Compound  Space group  Case  observed  Functional  Remark  Result
Zr2Ta3Ir  P63/mmc  (10-10)-oriented surface, 9.5 Å thin film  -  r²SCAN  -  work function Φ 3.89 eV
Ta2Nb4CN5  P-6m2  neutral C-site vacancy, 48-atom host supercell, chemical potentials taken from the elemental phases  -  PBEsol  -  ΔEf 2.23 eV
LiCu2Si  Fm-3m  (110) surface, 4.0 Å film  -  r²SCAN  doubtful  near-Fermi-level density of states (DOS, window half-width ≈ 0.2 eV) 0.258 states/eV per atom
Ca3BPO3  P63/mmc  neutral B-site vacancy, 48-atom host supercell, chemical potentials taken from the elemental phases  -  r²SCAN  -  ΔEf 9.94 eV
Ba5V5O14  P-3m1  substitutional Y on the vanadium site (site 1 of 3), on 1 of 5 sublattice sites  -  MS-B86bl  -  near-Fermi-level density of states (DOS, window half-width ≈ 0.4 eV) 0.208 states/eV per atom; spin polarization P close to the Fermi level 99.60 %; net μ_spin per cell 5.001 μB; maximum atom-resolved spin moment 1.845 μB
Hf2TiGeO8  P2  neutral antisite Ge on the Hf sublattice (site 2 of 2), 36-atom host supercell, chemical potentials taken from the elemental phases  -  PET-OMat-S+D3(BJ) (machine-learned potential)  -  ΔEf 6.12 eV
Zr10Ga3Bi3  P-62m  Ta substituting for Zr (next to 3 Bi, 3 Ga and 2 Zr), 5% Ta  -  r²SCAN  -  lattice parameter along the a axis 8.382 angstrom; unit cell dimension c 5.741 angstrom; mean distance between the dopant and its 8 nearest neighbours 2.905 angstrom; volume change per atom -0.893 %
RuCuAl2  Fm-3m  (110)-oriented surface, 10.5 Å thin film  -  r2SCAN+SOC  -  work function Φ 4.78 eV
Ru2Ir2Co  R3m  (11-20)-oriented surface, 8.0 Å thin film  -  PBEsol  -  magnetic moment per atom 0.31 Bohr magnetons per atom
Hf2ZrCo2Si3  Cmcm  neutral Si-site vacancy (next to 3 Co, 4 Hf, 1 Si and 1 Zr), cell size N_atoms = 48  -  HSE12  -  near-Fermi-level density of states (DOS, window half-width ≈ 0.4 eV) 0.426 states/eV per atom
Ta2BSe2  R-3m  sheet, 2L  -  rVV10  -  cleaving energy 0.52 J m⁻²
Zr2Pt2Ga  C2/c  -  -  PET-MAD-S 1.6 (machine-learned potential)  -  cell volume per atom 18.1 Å³ per atom
Y2Pd6B  P4/mmm  neutral Y-site vacancy, cell size N_atoms = 36  -  r²SCAN  -  mean radial shift ⟨Δr⟩ of the defect's first neighbours (negative if inward) -0.036 angstrom; largest host-atom relaxation distance 0.091 angstrom
Pb2SeTe  P4/mmm  -  PbSe0.5Te0.5 (alloy, Fm-3m): band gap 0.3 eV (300 K, optical gap)  HSE06  -  calculated maximum bandgap in the neighbourhood of the Fermi energy 0.801 eV; calculated energy separation between the highest filled and lowest empty states 0.801 eV
BaMg2Au  R3m  (11-20)-oriented surface, 7.2 Å thin film  -  AM05  doubtful: it includes the strain energy of another functional's geometry  surface formation energy 0.78 J m⁻²
Ge9C  Cm  neutral Ge interstitial, 30-atom cell, Ge-rich  -  PBEsol  -  ΔEf 1.50 eV